Computed values

| Formula | Space group | System | experiment | Method | Remark | Result |
|---|---|---|---|---|---|---|
| gamma-titanium aluminide | P4/mmm | - | - | PBEsol | - | average volume per atom 15.9 Å³/atom |
| LiSbTe2 | R-3m | - | - | PBE+D3 | - | isotropic shear modulus μ (Hill approximation) 23.15 GPa; E_Hill 57.61 GPa; c11 74.86 GPa; c12 21.20 GPa; c13 22.22 GPa |
| Ga3PAs2 | P3m1 | (0001) biaxial strain, ε = -1.5% | - | PBE | - | a-axis length 3.945 Å; cell parameter along the c axis 9.872 Å; ρ_calc 4.866 g/cm^3; mean NN distance 2.416 Å; shortest Ga nearest-neighbour distance 2.385 Å; maximum distance from Ga to its first-shell neighbors 2.483 Å |
| ordered In0.5Ga0.5P | P3m1 | at 6 gigapascals | In0.5Ga0.5P (phase not stated) at ambient pressure: band gap = 1.8 eV | GW (G₀W₀@PBE) | - | computed E_gap 1.76 eV |
| Si3GeSn2 | Imm2 | uniaxial strain ε = -0.8% along [001] | - | SCAN | - | average volume per atom 24.8 Å³/atom |
| CdHgS2 | P-4m2 | - | - | PBEsol+D3(BJ) | doubtful: the gap is so narrow that the bands may be inverted | average electron effective mass 0.04 mₑ |
| CdS | P63mc | +1% biaxial strain in the (10-10) plane | - | SevenNet-l3i5 (machine-learned potential) | - | energy relative to the unstrained structure 1.152 meV per atom; average in-plane stress (tensile positive) 0.707 GPa |
| ordered Hf0.5Ti0.5O2 | Pmc21 | (100) biaxial strain, ε = +0.75% | - | PBEsol | - | average volume per atom 18.5 Å³/atom |
| MnS | Cmc21 | - | - | PBE | doubtful | average electron effective mass 1.31 mₑ |
| La2NiO4 | Fmmm | [001]–[110] shear strain: +4.5% | - | MACE-MPA-0 (machine-learned potential) | - | shear stress component 3.342 GPa |
| spinel HgAl2S4 | - | - | - | LDA | without LO-TO splitting | highest Γ-point phonon frequency 455 cm^-1 |
| wurtzite ZnTe | P63mc | -1.5% biaxial strain in the (0001) plane | - | PBEsol | - | energy relative to the unstrained structure 4.556 meV per atom; average in-plane stress (tensile positive) -1.683 GPa |
| ordered Hf0.8Zr0.2C | R-3m | (0001) biaxial strain, ε = +2% | - | PBE | - | D(E) averaged from about 0.2 eV below to about 0.2 eV above EF 0.145 states/eV per atom; energy relative to the unstrained structure 15.75 meV per atom; average in-plane stress (tensile positive) 9.682 GPa |
| CoMnBO4 | P21/c | - | - | PBE+U | - | a-axis length 3.234 Å; lattice constant b 9.372 Å; cell parameter along the c axis 9.850 Å; interaxial angle β in the conventional cell 108.4 deg |
| ordered MgZr0.5Hf0.5S3 | R3 | - | - | PET-OMat-S (machine-learned potential) | without LO-TO splitting | highest Γ-point phonon frequency 348 cm^-1 |
| 1T-platinum diselenide | - | - | - | optB88-vdW | without LO-TO splitting | highest Γ-point phonon frequency 215 cm^-1 |
| alpha-zinc sulfate | - | uniaxial strain ε = -0.8% along [010] | ZnSO4 (Pnma): a = 8.588, b = 6.74, c = 4.77 Å (298 K, X-ray powder diffraction, on the paper's own axes) | PBEsol | - | lattice constant b 6.624 Å; mean NN distance 1.567 Å; shortest S nearest-neighbour distance 1.473 Å; maximum distance from S to its first-shell neighbors 1.517 Å |
| TiGeO4 | Pmmm | +2% uniaxial strain along [100], other dimensions held | - | PBE | - | mean NN distance 1.949 Å; shortest Ge nearest-neighbour distance 1.935 Å; maximum distance from Ge to its first-shell neighbors 1.993 Å |
| Ba2HfZrO6 | P4/mmm | - | - | PBEsol+U | - | isotropic shear modulus μ (Hill approximation) 102.0 GPa; E_Hill 254.0 GPa; c11 333.5 GPa; c12 82.69 GPa; c13 82.69 GPa |
| Al3Ga3WO12 | R3 | - | - | PET-OMAD-S (machine-learned potential) | - | c44 125.4 GPa; Hill-averaged Poisson ratio 0.300; polycrystalline longitudinal sound velocity 7.516 km s⁻¹; aggregate shear-wave velocity VS 4.015 km s⁻¹; θD from elastic constants 629.5 K |
| WCoGe2Si2 | P4/mmm | in the WMoGe2Si2 lattice | - | LDA | - | computed E_gap 0.00 eV |
| Zr2Fe3Ga | P63/mmc | +2.4% biaxial strain in (10-10), no Poisson relaxation | - | SevenNet-l3i5 (machine-learned potential) | - | energy relative to the unstrained structure 15.89 meV per atom; average in-plane stress (tensile positive) 6.659 GPa |
| Ge5C3 | P-43m | on the lattice of Si5C3 | - | PBEsol | - | mean NN distance 1.986 Å; average distance from the Ge site to its 4 nearest neighbors 2.047 Å |
| SrPbTi2O6 | P4/mmm | (001) biaxial strain, ε = +0.75% | - | mBJ | doubtful | average electron effective mass 0.84 mₑ |